TaW (Cmmm, #65) was studied in r²SCAN, where its average interband ε2 from 800 to 2500 nm equals 20.0, its spectrally averaged (700–1350 nm) volume-normalised absorption of a small nanosphere in water equals 5.2 μm² per μm³ and its spectrally averaged (400–700 nm) volume-normalised absorption of a small nanosphere in water equals 12.4 μm² per μm³.

Within HSE, ZnBe2Se3 (Cc, #9) is found to have a calculated Eg^dir of 3.83 eV.

BaGdZn2Ge2 (P63/mmc, #194) was studied in r²SCAN, where its formation energy equals -0.66 eV/atom.

Within phonons alone in r2SCAN, at 300 K, RuB2 (Pmmn) is found to have an electron λ_mfp (300 K, r2SCAN) of 8.9 nm.

Within r²SCAN, NaAgGa6 (P4/mmm, #123) is found to have a total magnetic moment per atom of 0.00 μB/atom.

Within GW (G0W0@r2SCAN), scheelite-type CaMoO4 (I41/a) (start: r²SCAN) is found to have a calculated bandgap energy of 5.71 eV. As measured, it has a band gap of 4.76 eV (single crystal, optical absorption edge).

La4O4Se3 (Amm2, #38) was studied in r²SCAN, where its shear elastic modulus equals 32 GPa and its modulus of elasticity in tension equals 84 GPa.

Sr2Bi2O2S3 (C2/m) was studied in HSE, where its formation energy equals -1.58 eV/atom.

Within GGA-PBEsol, Y7In3N2 (Cmmm, #65) is found to have a total magnetic moment per atom of 0.00 μB/atom.

Ca3YSe4 (Cmmm, #65) was studied in r2SCAN+rVV10, where its bulk elastic modulus equals 61 GPa.

Within r²SCAN, CdZn2Te3 (Cc, #9) is found to have an ε∞ of 7.79, a wavenumber of the lowest optical phonon at the Γ point of 37 cm-1, a highest Γ-point phonon frequency including LO–TO splitting of 195 cm-1 and an average frequency of the IR-active modes of 160 cm-1.

Within r2SCAN+rVV10, KIn4 (I4/mmm, #139) is found to have a bulk elastic modulus of 35 GPa.

Within r2SCAN+rVV10, MgGa2H2F6 (P-3m1, #164) is found to have a mean atomic volume of 14.0 Å³/atom.

Within r2SCAN+rVV10, BaCu2SnSe4 (Ama2) is found to have a total magnetic moment per atom of 0.00 μB/atom.

Within Boltzmann equation in r2SCAN+rVV10, Li2HfP2 (P-3m1, #164) is found to have a ratio of coherence conductivity κc to total lattice thermal conductivity κL at 300 K (BTE with the r2SCAN functional) of 1.50 % and a mean phonon Γ/ω at 300 K (r2SCAN BTE) of 1.44 %.

Within optB86b-vdW, Sn2Te (Cmcm, #63) is found to have a formation energy of -0.01 eV/atom.

BiZrO4 (P-1, #2) was studied in r2SCAN+rVV10, where its density equals 7.73 g/cc, its decomposition energy (negative if stable) equals 45 meV per atom and its cohesive energy per atom equals 5.73 eV/atom.

Within HSEsol, Tl5NdS4 (C2/m, #12) is found to have a mean atomic volume of 29.1 Å³/atom.

PbS2 (P63mc) (temperature: 300) was studied in HSE06+D3, where its phonon thermal conductivity along c at 300 K from Boltzmann transport calculations with the HSE06 hybrid functional equals 1.74 W m⁻¹ K⁻¹.

La5Os2O12 (C2/m, #12) was studied in r²SCAN, where its total magnetic moment per atom equals 0.00 μB/atom.

Within r2SCAN+rVV10, CuMg2AlTe4 (I-42m, #121) is found to have a density of 4.48 g/cc, a decomposition energy (negative if stable) of 26 meV per atom and a cohesive energy per atom of 3.38 eV/atom.

Within r2SCAN+U, Ga4Cr2O9 (P-3c1, #165) is found to have a shear elastic modulus of 112 GPa and a modulus of elasticity in tension of 290 GPa.

Ba3Lu2O6 (I4/mmm, #139) was studied in r²SCAN, where its shear elastic modulus equals 42 GPa and its modulus of elasticity in tension equals 111 GPa.

Within r²SCAN, KZn4P3 (R-3m) is found to have a total magnetic moment per atom of 0.00 μB/atom.